Computed values

Ga1 Ni2 V1(111) surface (Fm3̄m, no. 225) (nonmagnetic calculation) was studied in r²SCAN, where its specific surface energy equals 2.09 J m⁻².
ZnMo8O10 (I41md) was studied in HSE, where its calculated electronic band gap equals 0.00 eV.
Within r²SCAN, Ni3 Pu2 Si1 (P6₃/mmc, no. 194) is found to have a V/N of 15.1 Å³/atom.
Bi on Te's site in Ag2CdSiTeSe3 (Cm) was studied in r2SCAN+rVV10, against HSE06's band edges, where its donor ionization energy ΔED from the conduction band edge equals 0.94 eV, its acceptor ionization energy equals 0.99 eV and its energy separation between the deepest defect level and the nearest band edge equals 0.27 eV.
Within r2SCAN+U, LaMoO4 (C2/c) is found to have a lowest zone-center optical phonon frequency of 108 cm^-1.
Within r²SCAN, C2 Si1 V5 (I4/mcm, no. 140) is found to have a V/N of 10.6 Å³/atom.
Au3 Sb1 Sr2 (Fmmm, no. 69) was studied in r²SCAN, where its V/N equals 26.9 Å³/atom.
GdTaO4 (I41/a) was studied in HSE, where its calculated electronic band gap equals 6.18 eV.
Within r²SCAN, Ca4 O32 Tc1 V8 Zr3 (Fmm2, no. 42) is found to have a crystal density of 4.00 g cm⁻³, an E_compound − E_competing phases of 39 meV/atom and an E_coh of 6.22 eV atom⁻¹.
Al24 Ga7 N32 Tl1 (Cm, no. 8) was studied in r2SCANh, where its net magnetization equals 0.00 μB/atom.
In2 S3 Si1 (P1̄, no. 2) was studied in HSE, where its calculated electronic band gap equals 1.80 eV.
Ca2AuN (Cmcm) was studied in r2SCAN+rVV10, where its V/N equals 19.3 Å³/atom. In experiments on it, the volume is 19.89 Å³/atom (diffraction).
Si3 Sr4 Zn1 (Pmm2, no. 25) was studied in r²SCAN, where its mean formation energy of a set of vacancies equals 1.24 eV.
Within r²SCAN, the (110) surface of Sc11Ir4 (Fm-3m) is found to have a specific surface energy of 1.65 J m⁻².
The (100) surface of PtIn7Se20 (P1) was studied in r2SCAN+rVV10, where its specific surface energy equals 0.24 J m⁻².
Within DFT-LDA, Bi3TeS6 (P21/m) is found to have an incompressibility of 39 GPa.
Within HSE, Ga3AsTe3 (Cm) is found to have a calculated direct band gap of 0.40 eV.
BaCuSiTe3 (Pc) was studied in HSE, where its calculated electronic band gap equals 2.27 eV. Experimentally, BaCuSiTe3 (monoclinic) has a band gap of 1.65 eV.
BaO3 (Aea2) was studied in DD-r2SCANH with spin-orbit coupling, where its minimum direct energy gap less the fundamental gap with the dielectric-dependent hybrid DD-r²SCANH equals 0.00 eV.
Within HSE, I4 Na1 Y1 (P2/c, no. 13) is found to have a calculated direct band gap of 4.13 eV.
Within the study of a defect (r2SCAN+rVV10, against HSE06's band edges), Rh_V in O5 V2 (C2/m, no. 12) is found to have a defect formation energy E_f (EF at midgap, most favorable chemical potentials) of 2.27 eV.
Within r²SCAN, Co2 Sc1 Si2 (I4/mmm, no. 139) is found to have a V/N of 13.4 Å³/atom.
Within HSE06+D3, Cd1 Hg2 S2 Se1 (Cmc2₁, no. 36) is found to have a calculated direct band gap of 0.88 eV, a calculated E_gap with SO coupling of 0.84 eV, a crystal density of 7.04 g cm⁻³ and an E_compound − E_competing phases of 23 meV/atom.
Pb1 S2 Sn1 (P2₁/m, no. 11) was studied in HSE, where its calculated electronic band gap equals 1.21 eV. Experiment gives Pb1 S2 Sn1 (Pnma) an optical gap of 1.05 eV.